First-principles data

Compound; Symmetry; System; experimental value; Theory; Cell volume per atom [Å3/atom]
beta-HGaO2; Pmn21; -; HGaO2 (Pnma): volume 8.19 Å³/atom (diffraction); LDA; 7.6
lutetium platinum phosphide (LuPt4P2); P4_2/mnm; -; -; SevenNet-l3i5 (machine-learned potential); 16.6
ordered Sn0.5Ge0.5S0.5Se0.5; Pm; -; -; rev-vdW-DF2; 24.1
SrHgPBr; Pmm2; -; -; PW91; 30.7
ordered Ge2.5Si0.5N4; Pm; +0.75% [010] uniaxial strain; -; PET-OMAD-S (machine-learned potential); 12.1
β1-Cu3Al; Fm-3m; -; -; LDA; 11.6
ordered In0.75Ga0.25Sb; P-43m; -; -; PBE; 34.8
ordered Mg0.5Cd0.25Zn0.25Te; P3m1; -; -; PET-OMAD-S+D3(BJ) (machine-learned potential); 30.9
ordered Hg0.125Zn0.875Se0.5S0.5; Pm; -1% isotropic strain within the (001) plane; -; PET-MAD-S 1.6 (machine-learned potential); 21.6
aluminum indium oxide (AlInO3); R3c; -1.5% [11-20] uniaxial strain; -; LDA; 9.8
mercury bismuth bromide (Hg2BiBr); R-3m; at p = 2 GPa; -; r²SCAN; 28.7
iridium platinum nickel silicide (IrPt2NiSi4); Pm; -1.5% isotropic strain within the (100) plane; -; LDA; 13.5
ordered Hf0.75Zr0.25Se1.25Te0.75; Pm; -3% isotropic strain within the (001) plane; -; r²SCAN+rVV10; 26.3
cobalt zinc titanium oxide (CoZnTi2O6); P1; -; -; PBE+U; 10.6
LiPS3; C2/m; +2% [010] uniaxial strain; unstrained LiPS3 (C2/m): volume 20.67 Å³/atom (diffraction); PBE; 22.2
MnFePtNi; Pmmm; -1.5% uniaxial strain along [001]; -; PBEsol; 12.2
ordered W0.25Mo0.75Te2; Pmm2; +1% isotropic strain within the (010) plane; -; rVV10; 27.0
intermetallic HfZn3; P6_3/mmc; -; -; PBEsol; 15.4
copper niobium oxide (CuNbO3); Cmcm; -; CuNbO3 (C2/m): volume 13.54 Å³/atom (diffraction); PBEsol; 10.8
gallium aluminum antimonide (GaAl2Sb3); Imm2; -; -; r²SCAN; 29.3
4H-ZnS; P6_3mc; -; volume 19.81 Å³/atom (4-layer polytype, diffraction); PBE; 20.2
titanium arsenide (TiAs); Fm-3m; -; -; LDA; 16.4
intermetallic RuIn3; P4_2/mnm; +3% [110] uniaxial strain; -; SevenNet-l3i5 (machine-learned potential); 23.3
cadmium mercury zinc oxide (CdHg2Zn3O6); Cm; +1.5% isotropic strain within the (100) plane; -; LDA; 13.9